First-principles data

PbO (P4/nmm), sheet, 4 layers by r2SCAN+rVV10 -> ionization potential 4.35 eV
InTe (P63/mmc), sheet, 3 layers by r2SCAN+rVV10 -> ionization potential 5.17 eV
zinc-blende ZnS, (110) face, 5.7 Å slab by GGA-PBEsol -> ionization potential 5.99 eV [lab value: ionisation energy = 7.5 eV ((110) face, photoemission)]
rutile GeO2 (P4_2/mnm, No. 136), (001) face, 4.3 Å slab by PBE0@PBE -> ionization potential 8.69 eV
Hf2Zr2S5Se3, sheet by GGA-PBE -> ionization potential 5.83 eV
4H-SiC, (10-10) face, 10.7 Å slab, dangling bonds saturated with H by PBE0@PBE -> ionization potential 5.95 eV
In4Se3S (Cm, No. 8), nanosheet, 1L by HSE06@PBE (remark: doubtful) -> ionization potential 6.45 eV
α-LiAlO2, (11-20) face, 8.5 Å slab by GGA-PBE -> ionization potential 5.88 eV